Computed values

Formula & Space group & Case & Method & Remark & Result & experimental value \\
\hline
SrFeCoSi2 & F222 & - & optPBE-vdW & - & density of states within about 0.4 eV of the Fermi level 0.608 states/eV per atom & - \\
Lu2CuAu & Fm-3m & - & vdW-DF-C09 & without LO-TO splitting & highest zone-center phonon frequency 125 cm⁻¹ & - \\
Ni3Ga & I4/mmm & - & DFT (PBEsol) & - & resistivity at 300 K 10.0 μΩ cm & - \\
Ga3P2As & I-4m2 & -1% biaxial strain in the (001) plane & hybrid DFT (HSE06) & - & calculated band gap 2.06 eV & - \\
Mg2SiGeAs4 & I-4 & - & SG4 & doubtful & mean electron effective mass 0.53 electron masses & - \\
CdInAlSe3Te & P1 & - & vdW-DF3-opt2 & - & volume 28.6 Å³ per atom & - \\
AlB4N5 & I-4m2 & -1% axial strain in the [110] direction & DFT (r2SCAN) & - & lowest optical phonon at the zone centre (negative if imaginary) 254.2 cm⁻¹; mean lattice thermal conductivity at 300 K 250.3 W/(m K); lattice thermal conductivity across the c axis at 300 K 306.9 W/(m K); mean lattice thermal conductivity at 300 K with a single isotope of each element 293.9 W/(m K) & - \\
CsMg2Cd2As3 & Pmmm & - & PBEsol+D3(BJ) & - & formation energy -0.48 eV per atom & - \\
γ-gallium monoselenide & R3m & - & SOGGA11-X & - & calculated smallest direct gap 3.402 eV & band gap = 2.0 eV \\
HfTi2C3 & P-3m1 & - & AM05 & doubtful: it includes the strain energy of another functional's geometry & formation energy -0.58 eV per atom & - \\
AlB2-type NbB2 & P6/mmm & - & BLYP & - & lowest optical phonon at the zone centre (negative if imaginary) 373.9 cm⁻¹ & - \\
ordered Cd0.625Hg0.375S & P3m1 & -3% (0001) biaxial strain & hybrid DFT (HSE06) & - & volume 24.8 Å³ per atom & - \\
Ca2NiPd & Fm-3m & - & PET-OMat-S (machine-learned potential) & without LO-TO splitting & highest zone-center phonon frequency 213 cm⁻¹ & - \\
Li7TaO6 & R3 & - & r2SCAN50+SOC & - & calculated band gap 9.46 eV & - \\
Pb2Sb2O7 & C2/m & - & hybrid DFT (HSE06) & - & calculated band gap 2.89 eV & - \\
Na3Ca3AsSb2 & P-62m & - & PET-OMat-S (machine-learned potential) & - & lowest optical phonon at the zone centre (negative if imaginary) 71.51 cm⁻¹ & - \\
AgBSeS & Cc & - & DFT (r2SCAN) & - & formation energy -0.22 eV per atom & - \\
CdSnSSe & R-3m & - & SOGGA & doubtful: it includes the strain energy of another functional's geometry & formation energy -0.45 eV per atom & - \\
CaCuGe & P-6m2 & on the lattice of SrCuGe & DFT (PBEsol) & doubtful: two programs disagree under PBEsol & resistivity times mean free path, ρλ (along c) 23.85 10⁻¹⁶ Ω m² & - \\
Ba2SeF2 & I4/mmm & - & DFT (PBEsol) & - & bulk modulus 47 GPa & - \\
ordered LuW0.5Mo0.5 & P4mm & - & PET-OMat-S (machine-learned potential) & - & shear modulus (Hill average) 32.82 GPa; Young's modulus (Hill average) 85.72 GPa; elastic constant C11 186.9 GPa; elastic constant C12 48.61 GPa; elastic constant C13 38.58 GPa; elastic constant C33 85.52 GPa & - \\
Er2ScInO & P4/mmm & - & WC & - & density of states within about 0.2 eV of the Fermi level 6.572 states/eV per atom; spin polarisation near the Fermi level -94.89 %; largest spin moment on one atom 2.387 μB & - \\
InGa2 & Fd-3m & - & MN12-SX & - & density of states within about 0.2 eV of the Fermi level 0.386 states/eV per atom & - \\
In3Ga3SbAs5 & Pmm2 & - & DFT (PBEsol) & - & formation energy -0.20 eV per atom & - \\
CaZn2P2 & P-3m1 & +4.5% axial strain in the [11-20] direction & DFT (PBEsol) & - & lowest optical phonon at the zone centre (negative if imaginary) 84.73 cm⁻¹; mean lattice thermal conductivity at 300 K 5.615 W/(m K); lattice thermal conductivity across the c axis at 300 K 6.178 W/(m K); lattice thermal conductivity along the c axis at 300 K 4.489 W/(m K); mean lattice thermal conductivity at 300 K with a single isotope of each element 5.773 W/(m K) & unstrained CaZn2P2 (P-3m1): thermal conductivity = 3.3 W/(m K) (295 K, experimental lattice thermal conductivity) \\
Ba2Ir & P6_3mc & - & optB88-vdW & doubtful: it relaxed to a cell whose proportions differ from the given one's by over 8% & density of states within about 0.2 eV of the Fermi level 0.680 states/eV per atom & - \\
ordered Sc0.5Al0.5N & I4_1/amd & +0.75% (001) biaxial strain & DFT (PBEsol) & - & volume 10.0 Å³ per atom & - \\
C5Sb4 & R3c & - & DFT (r2SCAN) & doubtful: the gap is so narrow that the bands may be crossed or inverted & calculated band gap 0.03 eV & - \\
PdPbBr6 & R-3m & - & SevenNet-l3i5 (machine-learned potential) & - & shear modulus (Hill average) 4.87 GPa; Young's modulus (Hill average) 13.06 GPa; elastic constant C11 16.74 GPa; elastic constant C12 8.65 GPa; elastic constant C13 10.55 GPa; elastic constant C33 38.56 GPa & - \\
BaCu2O2 & I4_1/amd & - & TM & - & volume 16.1 Å³ per atom & volume = 16.48 Å³/atom (diffraction) \\
MgAg2Al2 & C2/m & ε_biax = +3.6% in the (001) plane, all other strains zero & hybrid DFT (HSE06) & - & lowest optical phonon at the zone centre (negative if imaginary) 55.26 cm⁻¹ & - \\
Mg2CdZnTe4 & P-42m & - & DFT (PBEsol) & - & bulk modulus 41 GPa & - \\